First-principles data

Calculations on monoclinic S3SeSnV in P21/m, monoclinic with PBE+D3(BJ) yield a mean layer spacing of 5.529 angstrom.
Calculations on monoclinic CoMo2S4 in C2/m, monoclinic with DFT-PBE yield a volume per atom of 15.2 Å³/atom. Experimentally, CoMo2S4 (C2/m) has a volume of 15.82 Å³/atom (diffraction).
With DFT-r2SCAN, we obtain for C15 Mo2Zr a DOS within ~0.4 eV of EF of 0.548 states/eV per atom.
Calculations on the neutral point defect Se(Mo) in trigonal MoS3SeTa in P3m1, trigonal (24-atom supercell, referenced to the pure elements) with rev-vdW-DF2 yield a defect formation enthalpy ΔHf of 5.43 eV.
With SevenNet-0 (machine-learned potential), we obtain for AlB2-type titanium diboride in P6/mmm, hexagonal a volume per atom of 8.6 Å³/atom. Experiment gives it a volume of 8.59 Å³/atom (diffraction).
With DFT-PBEsol, we obtain for a (110)-oriented surface of cubic CaB6 (calcium boride) in Pm-3m, cubic (5.9 Å slab) (remark: doubtful) a WF of 5.09 eV. As measured, CaB6 (Pm-3m) has a work function of 2.86 eV (thermionic emission).
Calculations on the point defect P(O) in eitelite C2MgNa2O6 (1 in every 24 substituted) with DFT-r2SCAN yield a length of lattice vector a of 5.015 angstrom, a lattice constant c of 16.93 angstrom, an average nearest-neighbor distance at the doped site of 1.758 angstrom and a relative change in mean atomic volume of 7.180 %.
Calculations on tetragonal As2Li2Mg3S in P4/mmm, tetragonal with DFT-PBE yield a DOS within ~0.4 eV of EF of 0.181 states/eV per atom.
Calculations on SnGeSi4O12 in C2 with PBE+D3 (remark: doubtful: it includes the strain energy of another functional's geometry) yield an enthalpy of mixing ΔH_mix from the C2 end members GeSi2O6 and SnSi2O6 of 3.299 meV atom⁻¹.
Calculations on the point defect Si(P) (site 4 of 5) in triclinic In6P5Sb in P1, triclinic (1 in every 15 substituted) with PET-OMAD-S (machine-learned potential) yield a substitution energy E_sub of 1.32 eV.
With r2SCAN+D3(BJ), we obtain for a neutral H interstitial in Ga4TeSe3 in P3m1 (32-atom cell) a maximum change in position of a host atom of 0.511 angstrom.
Calculations on the neutral point defect Sc(Li) in cubic CoLiSc2 in Fm-3m, cubic (periodic cell with 32 atoms) with DFT-r2SCAN yield a DOS within ~0.4 eV of EF of 0.640 states/eV per atom.
With r2SCAN+D3(BJ), we obtain for the neutral point defect Ga(Te) (site 2 of 3) in trigonal ordered GaTe0.75Se0.25 in P3m1, trigonal (periodic cell with 32 atoms) (remark: doubtful: the moment doesn't fit the electron count, so bands are partly filled on this k-mesh) a net magnetic moment of the simulation cell (spin only) of 0.788 μB and a max. atomic spin moment ms of 0.150 μB.
With SevenNet-l3i5 (machine-learned potential), we obtain for the (100) tetragonal As2BaCoNi surface in I-4m2, tetragonal (7.9 Å slab) a specific surface energy of 0.46 J m⁻².
Calculations on the (100) surface of CaCu2Si2 in I4/mmm (8.1 Å film) with DFT-PBE yield a WF of 4.10 eV.
With PBE+D3(BJ), we obtain for orthorhombic SiSe2 (silicon(IV) selenide) in Ibam, orthorhombic a length of lattice vector a of 5.859 angstrom, a lattice constant b of 9.485 angstrom and a lattice constant c of 5.838 angstrom. Experiment gives SiSe2 (Ibam) a = 5.998 Å (structure determination, on the paper's own axes).
With SCAN, we obtain for the (110) rutile tin(IV) oxide surface in P42/mnm, tetragonal (6.7 Å slab) an ionization potential (IP) of 8.12 eV. Measurements on SnO2 (P42/mnm) find an ionisation energy of 8.6 eV.
Calculations on the (101) surface of epsilon-TiH2 in I4/mmm (7.6 Å film) with DFT-PBEsol yield a DOS within ~0.2 eV of EF of 0.524 states/eV per atom.
With DFT (LDA), we obtain for tetragonal BaO6PbTi2 in I4mm, tetragonal a volume per atom of 12.2 Å³/atom.
With DFT-PBEsol, we obtain for the (010) orthorhombic FeNiPd surface in Imm2, orthorhombic (8.8 Å slab) a specific surface energy of 2.45 J m⁻².
With DFT-PBE, we obtain for tetragonal CdHg2Te4Zn in I-4, tetragonal a calculated largest energy gap near the Fermi level of 0.287 eV and a calculated occupied-unoccupied gap of 0.287 eV.
Calculations on the (11-20) surface of MgBi in P-6m2 (3.6 Å film) with DFT-PBEsol yield a WF of 3.83 eV.
With DFT-PBEsol, we obtain for orthorhombic PdPtW in Imm2, orthorhombic a volume per atom of 14.8 Å³/atom.
Calculations on monoclinic AsB6P5 in Cm, monoclinic with PET-MAD-S 1.6+D3(BJ) (machine-learned potential) yield a bulk elastic modulus of 168 GPa.
With PET-OMat-S (machine-learned potential), we obtain for NbW2Mo2 in Fmm2 a ΔHf of -0.04 eV per atom.
Calculations on the (010) surface of FeNiB2 in Amm2 (8.6 Å film) with DFT-PBEsol yield a net spin moment of 0.25 μB/atom.
With DFT (LDA), we obtain for the point defect As(S) (site 1 of 2) in monoclinic Cd3SSe2 in Cm, monoclinic (1 in every 6 substituted) (remark: doubtful: the moment doesn't fit the electron count, so bands are partly filled on this k-mesh) a net magnetic moment of the simulation cell (spin only) of 0.750 μB and a max. atomic spin moment ms of 0.155 μB.
Calculations on a 2D form of monoclinic S3SeSnTa in Pm, monoclinic (number of layers: 1) with r2SCAN+rVV10 (remark: doubtful) yield a WF of 5.39 eV.
With DFT-PBEsol, we obtain for a (10-10)-cut slab of AuPdSn2 (with a thickness of about 15 Å) a WF of 4.33 eV.
Calculations on the (11-20) rhombohedral Al2AsBi surface in R3m, rhombohedral (4.2 Å slab) with revPBE yield an ionization potential (IP) of 5.00 eV.
Calculations on a neutral Ta vacancy in TaNbRu6 in P4/mmm (32-atom cell) with DFT-PBEsol yield a mean outward relaxation of the nearest neighbours around the defect of -0.082 angstrom and a maximum change in position of a host atom of 0.103 angstrom.
With DFT-PBEsol, we obtain for the point defect Al(Zn) (site 1 of 3) in rhombohedral ordered Cd0.4Zn0.6O in R3m, rhombohedral (1 in every 9 substituted) (remark: doubtful: it includes the strain energy of another functional's geometry) a substitution energy E_sub of -3.54 eV.